Calculated properties

GaN in P63/mmc, started as P63/mmc by DFT-PBE (remark: doubtful) → ⟨ε_∞⟩ 6.670 [measured: GaN (hexagonal, P63mc): electronic permittivity 5.35 (298 K)]
WS2 in P63/mmc, +1% uniaxial strain along [11-20] by DFT (r2SCAN) → ⟨ε_∞⟩ 11.24, orientationally averaged refractive index in the long-wavelength limit 3.352 [measured: unstrained WS2 (3R, R3m): electronic permittivity 19 (in the basal plane, 298 K, derived from reflectance at 0.83 um); unstrained WS2 (P63/mmc): refractive index 3.75 (at 1550 nm, in the basal plane, spectroscopic ellipsometry)]
chalcopyrite NaPN2 in I-42d, -1.6% biaxial strain in the (001) plane by DFT (LDA) → ⟨ε_∞⟩ 4.034, orientationally averaged refractive index in the long-wavelength limit 2.008, optical birefringence (extraordinary minus ordinary) 0.010
Ba2ScTaO6 in P4/mmm, +1% biaxial strain in the (110) plane by DFT-PBE (remark: doubtful) → ⟨ε_∞⟩ 5.059, orientationally averaged refractive index in the long-wavelength limit 2.249
ZrSiC₂ in R3m, no. 160, uniaxial strain ε = +1.5% along [0001] by DFT-PBEsol (remark: doubtful) → ⟨ε_∞⟩ 15.07, orientationally averaged refractive index in the long-wavelength limit 3.882
Al₂InP₂As in P3m1, no. 156, +1.12% shear deformation between [11̄00] and [112̄0] by DFT-PBE (remark: doubtful) → ⟨ε_∞⟩ 9.829, orientationally averaged refractive index in the long-wavelength limit 3.135
aluminium antimonide in F4̄3m, no. 216, -3% uniaxial deformation along [111], cell otherwise fixed by DFT-PBE (remark: doubtful) → ⟨ε_∞⟩ 11.86 [measured: unstrained AlSb (F-43m): electronic permittivity 10.24 (300 K)]
AlGaIn₂As₄ in Cm, no. 8 by DFT (r2SCAN) (remark: doubtful) → ⟨ε_∞⟩ 11.10, orientationally averaged refractive index in the long-wavelength limit 3.331
low cristobalite (silicon dioxide), uniaxial strain ε = -1.5% along [001] by DFT-PBE → ⟨ε_∞⟩ 2.241 [measured: unstrained SiO2 (P43212): electronic permittivity 2.202 (along c)]
Al6P5As in P-4m2, at 4 GPa by DFT-PBEsol (remark: doubtful) → ⟨ε_∞⟩ 8.451
WMoO4 in P-6m2 by PBE+D3(BJ) (remark: doubtful) → ⟨ε_∞⟩ 9.318
KSrCO3F in P-6m2 by PBEsol+D3(BJ) → ⟨ε_∞⟩ 2.329, orientationally averaged refractive index in the long-wavelength limit 1.526, optical birefringence (extraordinary minus ordinary) -0.120 [measured: size of the birefringence 0.1117 (at 532 nm, refractive indices measured at five wavelengths)]
Ti₂LaKO₆ in Amm2, no. 38 by DFT-PBEsol → ⟨ε_∞⟩ 6.424, orientationally averaged refractive index in the long-wavelength limit 2.534
cristobalite-like boron orthophosphate, -1.5% uniaxial deformation along [110], cell otherwise fixed by RPBE → ⟨ε_∞⟩ 2.595, orientationally averaged refractive index in the long-wavelength limit 1.611 [measured: unstrained BPO4 (high-cristobalite type, I-4): refractive index 1.597 (at 589 nm, mean index); unstrained BPO4 (tetragonal I-4): electronic permittivity 2.7 (single crystal, in the basal plane, 300 K, FTIR reflectivity)]
WMoS2Se2 in P-6m2 by PBE+D3(BJ) (remark: doubtful) → ⟨ε_∞⟩ 13.06, orientationally averaged refractive index in the long-wavelength limit 3.614
Al₂TeSe in R3m, no. 160 by PBE+D3(BJ) (remark: doubtful) → ⟨ε_∞⟩ 7.742
Al₂Ga₂P₃As in Pm, no. 6, biaxially strained by +3.6% in the (100) plane by DFT-PBEsol (remark: doubtful) → ⟨ε_∞⟩ 10.72, orientationally averaged refractive index in the long-wavelength limit 3.275
cubic cadmium(II) sulfide in F4̄3m, no. 216, pressurized to 2 GPa by DFT-PBEsol (remark: doubtful) → ⟨ε_∞⟩ 6.385, orientationally averaged refractive index in the long-wavelength limit 2.527 [measured: CdS (hawleyite, F-43m) at ambient pressure: refractive index 2.5 (at 589 nm); CdS (zincblende, F-43m) at ambient pressure: electronic permittivity 5.27]
Al₂GaPAs₂ in I4̄m2, no. 119, biaxially strained by +1% in the (001) plane by DFT-PBE (remark: doubtful) → ⟨ε_∞⟩ 10.40, orientationally averaged refractive index in the long-wavelength limit 3.226
layered alpha-lithium metaaluminate, (0001) biaxial strain, ε_∥ = +2.4%, ε_⊥ = 0 by DFT (LDA) → ⟨ε_∞⟩ 3.156, orientationally averaged refractive index in the long-wavelength limit 1.776, optical birefringence (extraordinary minus ordinary) -0.071 [measured: unstrained LiAlO2 (orthorhombic, Pna21): refractive index 1.615 (at 589 nm, greatest principal value)]
zinc-blende aluminium phosphide in F4̄3m, no. 216 by DFT-PBE → ⟨ε_∞⟩ 8.142, orientationally averaged refractive index in the long-wavelength limit 2.853, optical birefringence (extraordinary minus ordinary) 0.000 [measured: electronic permittivity 7.54, refractive index 3 (zincblende, 300 K)]
wurtzite cuprous chloride by DFT-PBE (remark: doubtful) → ⟨ε_∞⟩ 5.228 [measured: CuCl (zincblende, F-43m): electronic permittivity 3.57]
Al₂InSc₃N₆ in Cm, no. 8 by DFT-PBEsol (remark: doubtful) → ⟨ε_∞⟩ 8.568, orientationally averaged refractive index in the long-wavelength limit 2.927
sodium niobium oxide in R3m, no. 160 by PBE+D2 → ⟨ε_∞⟩ 5.131, orientationally averaged refractive index in the long-wavelength limit 2.265, optical birefringence (extraordinary minus ordinary) -0.107
HgCdBr₄ in P4̄m2, no. 115, biaxially strained by +2% in the (001) plane by PBE+D3(BJ) → ⟨ε_∞⟩ 4.370, orientationally averaged refractive index in the long-wavelength limit 2.091
cubic perovskite BZO, biaxially strained by -1% in the (110) plane by DFT-PBEsol → ⟨ε_∞⟩ 4.945, orientationally averaged refractive index in the long-wavelength limit 2.224 [measured: unstrained BaZrO3 (Pm-3m): electronic permittivity 4]
lead zirconate titanate 50/50 in Pmm2, no. 25 by DFT-PBEsol → ⟨ε_∞⟩ 6.536, orientationally averaged refractive index in the long-wavelength limit 2.557, lowest optical phonon frequency at Γ (imaginary shown as negative) 15.45 cm^-1 [measured: PbZr0.5Ti0.5O3 (alloy, P4mm): refractive index 2.54 (film, ellipsometry at 633 nm); PbZr0.5Ti0.5O3 (perovskite, P4mm): electronic permittivity 5.64 (film, spectroscopic ellipsometry)]
beta-trisilicon tetranitride, biaxially strained by -1.6% in the (101̄0) plane by DFT (r2SCAN) → ⟨ε_∞⟩ 3.999 [measured: unstrained Si3N4 (P63/m): electronic permittivity 4]
AlInN₂ in P3m1, no. 156, biaxially strained by +1.5% in the (0001) plane by DFT-PBE (remark: doubtful) → ⟨ε_∞⟩ 6.431, orientationally averaged refractive index in the long-wavelength limit 2.536
yttrium monoaluminate in R3̄c, no. 167, uniaxial strain ε = +1.5% along [0001] by DFT-PBE → ⟨ε_∞⟩ 4.231 [measured: unstrained YAlO3 (orthorhombic distorted perovskite (Pbnm), Pnma): electronic permittivity 3.625 (single crystal, along b, 300 K, spectroscopic ellipsometry)]
Ti₂AlCuO₆ in R3, no. 146 by DFT-PBEsol (remark: doubtful) → ⟨ε_∞⟩ 9.277, orientationally averaged refractive index in the long-wavelength limit 3.046
AlGaAs₂ in Pmn2₁, no. 31 by DFT-PBE (remark: doubtful) → ⟨ε_∞⟩ 11.62, orientationally averaged refractive index in the long-wavelength limit 3.409